Computed values

The (010) surface of Y2GaSn2As in Amm2 (6.6 Å film) was studied in PBE, where its vacuum work function equals 3.78 eV. ordered ZnS₀.₂₅Se₀.₂₅Te₀.₅ in Amm2 was studied in PET-OMat-S (machine-learned potential), where its bulk elastic modulus equals 51 GPa. GeCrTe3 in R-3 was studied in PBE+D3(BJ), where its length of lattice vector a equals 6.820 angstrom, its c-axis lattice parameter equals 19.73 angstrom, its calculated density equals 6.361 g/cm^3, its average nearest-neighbor distance ⟨dNN⟩ equals 2.590 angstrom and its average spacing between adjacent layers equals 6.577 angstrom. When GeCrTe3 (R-3) is measured, a = 6.827, c = 20.562 Å (trigonal, 293 K) and the density is 6.091 g/cm³ (trigonal, 293 K, calculated from X-ray cell). A neutral S vacancy (V_S) (site 2 of 5) in ordered Hf₀.₆Zr₀.₄S₂ in P-3m1 (45-atom cell, from the pure elements) was studied in SevenNet-l3i5 (machine-learned potential) (remark: doubtful: it includes the strain energy of another functional's geometry), where its formation enthalpy equals 2.44 eV. Within PBEsol, TaWN2 in Imm2 is found to have a DOS within ~0.2 eV of EF of 0.356 states/eV per atom. Within r2SCAN, a neutral Nb vacancy in rhombohedral KNbO3 in R3m (35-atom cell, from the pure elements) (remark: doubtful: it includes the strain energy of another functional's geometry) is found to have a formation enthalpy of 17.67 eV. ZrNCl in R-3m was studied in LDA, where its electron effective mass m* equals 0.88 m_0. The (10-10) surface of In6PSb5 in P-3m1 (7.3 Å film) was studied in PBEsol, where its DOS within ~0.2 eV of EF equals 0.356 states/eV per atom. A neutral Si vacancy (V_Si) in willemite-II Si₃N₄ in I-43d (28-atom cell) was studied in HSE03, where its theoretical maximum bandgap in the neighbourhood of the Fermi energy equals 3.103 eV, its theoretical HOMO-LUMO gap equals 1.175 eV, its total spin moment per cell equals 4 μB and its largest atomic spin magnetic moment equals 0.522 μB. As measured, undoped Si3N4 (amorphous) has a band gap of 5.0 eV (stoichiometric). An ultrathin sheet of SnSb₂Te₄ in R-3m (2 layers) was studied in r2SCAN+rVV10, where its ionization energy equals 4.72 eV. A neutral interstitial O atom (Oᵢ) in C15 Laves phase Pd₂Ba in Fd-3m (24-atom cell, Ba-rich) was studied in LDA (remark: doubtful: it includes the strain energy of another functional's geometry), where its formation enthalpy equals -1.76 eV. Within LDA, the (0001) surface of Al₂Li₃ in R-3m (4.7 Å film) is found to have a DOS within ~0.2 eV of EF of 0.561 states/eV per atom. Al₂ScYO₆ in Imm2 was studied in r2SCAN, where its electron effective mass m* equals 1.44 m_0. Within PBE+D4, a neutral As-on-Ga antisite (As_Ga) in ordered Ga₀.₅Al₀.₅As₀.₅Sb₀.₅ in R3m (under +0.8% of biaxial strain in the (0001) plane (on the ordered crystal's own axes), 28-atom cell, from the pure elements) (remark: doubtful) is found to have a formation enthalpy of 1.36 eV. Within r2SCAN, a neutral Zr-on-Ti antisite (Zr_Ti) in ordered Hf₀.₂₅Zr₀.₅Ti₀.₂₅N in Pmm2 (32-atom cell) is found to have a mean radial displacement of the defect's first coordination shell (positive outward) of 0.040 angstrom and a maximum host-atom displacement of 0.042 angstrom. Within PET-MAD-S 1.6 (machine-learned potential), CuAl₂ in P-3m1 is found to have a volume of 14.2 Å3/atom. When CuAl2 (I4/mcm) is measured, the volume is 14.96 Å³/atom (diffraction). A neutral interstitial O atom (Oᵢ) in ordered TiGe₀.₂₅Si₁.₇₅ in C2 (24-atom cell) was studied in r2SCAN, where its maximum host-atom displacement equals 0.362 angstrom. Within PBEsol, a neutral Pt vacancy (V_Pt) in fluorite-type Al₂Pt in Fm-3m (48-atom cell, Al-rich) is found to have a formation enthalpy of 0.92 eV. Within LDA, the (11-20) surface of GaTlPAs in P3m1 (10.2 Å film) (remark: doubtful: it includes the strain energy of another functional's geometry) is found to have a surface energy of 0.48 J/m2. Within PBE, a neutral Sb vacancy (V_Sb) (site 1 of 4) in ordered In₂.₅Al₀.₅NSb₂ in Pm (24-atom cell, from the pure elements) is found to have a formation enthalpy of 1.34 eV. Within GFN1-xTB (tight binding), Pb2GeSi9C12 in P3m1 (remark: doubtful) is found to have an orientationally averaged effective hole mass (harmonic average) of 1.430 m_0. ordered LiZnP₀.₅As₀.₅ in R3m was studied in PBE+U, where its orientationally averaged effective hole mass (harmonic average) equals 0.199 m_0. ordered GaTe₀.₇₅S₀.₂₅ in P3m1 (under -2% of biaxial strain in the (0001) plane) was studied in LDA+SOC, where its theoretical maximum bandgap in the neighbourhood of the Fermi energy equals 0.224 eV and its theoretical HOMO-LUMO gap equals 0.224 eV. In2Al5GaO12 in P1 was studied in HSE06@PBE, where its theoretical VBM–CBM gap equals 4.56 eV.